Computed values

Q: What does DFT-PBE give for Pd6GeSi2 (P-6) ((0001)-plane biaxial strain: -3%)?
A: The lattice constant a is 6.425 Å, the lattice constant c is 3.670 Å, the density is 9.710 g/cm³, the mean distance to the nearest neighbour is 2.469 Å, the shortest distance from Pd to its first shell of neighbours is 2.419 Å and the longest distance from Pd to its first shell of neighbours is 2.959 Å.

Task: estimate the PET-OMAD-S+D3(BJ) (machine-learned potential) result for InGaB2N4 (P-42m).
Answer: volume 9.0 Å³/atom

Q: What does MACE-MPA-0 (machine-learned potential) give for Ti3Co3Ge2Si (P-62m) (-4.5% biaxial strain parallel to (0001), zero out-of-plane strain)?
A: The energy relative to the unstrained cell is 76.11 meV/atom and the mean in-plane stress, positive in tension is -23.01 GPa.

In the lab, unstrained InP (F-43m) shows a volume of 25.41 Å³/atom (diffraction).
Task: estimate the optB88-vdW result for indium(III) phosphide (uniaxial [110] strain of -1.5%).
Answer: volume 26.5 Å³/atom

Q: What does DFT-PBEsol give for Zn2GaIn3O8 (R-3m)?
A: The density is 6.566 g/cm³, the mean distance to the nearest neighbour is 2.041 Å, the lattice constant a is 6.244 Å, the lattice constant c is 15.12 Å and the mean distance from the In site to its 6 nearest neighbours is 2.168 Å.

Task: estimate the MACE-MPA-0 (machine-learned potential) result for Mg2TiSn3O10 (Cm) ((001)-plane biaxial strain: +2.25%).
Answer: energy relative to the unstrained cell 11.61 meV/atom and mean in-plane stress, positive in tension 6.093 GPa

Task: estimate the PET-OMAD-S (machine-learned potential) result for AlB5N6 (Cm) (P = 8 GPa).
Answer: volume 6.4 Å³/atom

Task: estimate the DFT-PBE result for PdNi3Ge2Si2 (Pm) ((010)-plane biaxial strain: +0.75%).
Answer: volume 13.8 Å³/atom

Q: What does DFT-PBEsol give for Fe2CoPdNi4 (Pmmm) (-1.5% uniaxial strain along [010])?
A: The density of states within about 0.2 eV of the Fermi level is 0.698 states/eV per atom, the spin polarisation near the Fermi level is -58.09 %, the largest spin moment on one atom is 2.837 μB, the energy relative to the unstrained cell is 1.639 meV/atom and the uniaxial stress, positive in tension is -3.084 GPa.

When Sn (β-Sn, I41/amd) is measured, the highest zone-centre phonon is 132.5 cm⁻¹ (Γ5 mode, neutron scattering).
Q: What does DFT-PBE give for Sn (P63/mmc) (remark: without LO-TO splitting)?
A: The highest zone-center phonon frequency is 179 cm-1.

In experiments on TiCo2 (Fd-3m), the volume is 12.55 Å³/atom (diffraction).
Q: What does PET-OMat-S (machine-learned potential) give for C15 TiCo2 (Fd-3m)?
A: The volume is 12.2 Å³/atom.

Q: What does rev-vdW-DF2 give for SnMoS4 (P-6m2) ((0001)-plane biaxial strain: -1.2%) (remark: doubtful: the gap is so narrow that the bands may be crossed or inverted)?
A: The calculated band gap is 0.09 eV.

Q: What does DFT-PBEsol give for a sheet of PbBi2Te4?
A: The ionization energy is 5.40 eV.

Q: What does PET-OMAD-S (machine-learned potential) give for Sc2Pt3Si2 (Pbam) ((010)-plane biaxial strain: +0.75%)?
A: The energy relative to the unstrained cell is 1.838 meV/atom and the mean in-plane stress, positive in tension is 2.433 GPa.

Q: What does PET-OMat-S (machine-learned potential) give for W5Te8 (P-3m1)?
A: The lowest optical phonon at the zone centre (negative if imaginary) is -158.8 cm⁻¹.

In experiments on AlP (F-43m), the band gap is 2.5 eV (300 K).
Task: estimate the GW (G0W0 from PBE) result for zinc-blende aluminium phosphide.
Answer: calculated band gap 2.39 eV